First-principles data

Task: estimate the PBEsol result for Co5CuAg6 [Cmmm].
Answer: mass density 10.06 g/cm³, mean nearest-neighbour distance 2.576 Å, lattice parameter a 3.770 Å, b-axis length 11.26 Å, c-axis length 7.824 Å and average distance from the Ag site to its 14 nearest neighbors 2.848 Å

Task: estimate the PBEsol result for Fr3HF2 [P-3m1].
Answer: static k value 11

Task: estimate the PET-OMat-S (machine-learned potential) result for WCoRu3 [Cm].
Answer: lowest zone-center optical phonon frequency (negative if imaginary) 130.9 cm⁻¹

Task: estimate the r²SCAN result for C4H5N3O2 [P1] (+2% uniaxial deformation along [010]) (remark: doubtful).
Answer: me* 3.40 m0

Task: estimate the PBEsol result for Au2CdPbS3Te [Cm] (same cell size and shape as Ag2CdPbS3Te) (remark: doubtful: a control may not isolate what it is meant to, or may not be quite as described).
Answer: bulk modulus K 28 GPa

Task: estimate the HSE06 result for CuTlTe2 [I-42d].
Answer: calculated Eg 0.0 eV
Experimentally, CuTlTe2 (phase not stated) has a band gap of 0.9 eV.

Task: estimate the PBEsol result for Cs2BaSrTe2F2 [P4mm] (4.5 GPa).
Answer: cell volume per atom 28 Å³ per atom

Q: What does PBEsol give for InSbO2 [R-3m]?
A: The Debye temperature from elastic constants is 335.1 K.

Q: What does PBEsol give for ScSb [P63/mmc] (initialized in the NiAs-type phase)?
A: The cell volume per atom is 25 Å³ per atom.
Measurements on ScSb (Fm-3m) find a volume of 25.05 Å³/atom (diffraction).

Q: What does WC give for HgZrF6 [P-31c]?
A: The calculated min. direct gap is 3.901 eV.

Task: estimate the optB88-vdW result for wurtzite InAs [P63mc] (+3% uniaxial strain along [0001]).
Answer: E_strained − E_unstrained 6.878 meV/atom and σ_uniaxial (tensile > 0) 2.509 GPa

Task: estimate the r²SCAN result for Fe3Ni2 [P4/mmm] (+0.8% uniaxial deformation along [100]).
Answer: total magnetic moment per atom 2.0 μB/atom
Experimentally, unstrained Fe0.6Ni0.4 (alloy, Fm-3m) has a saturation moment per atom of 1.78 μB (magnetisation).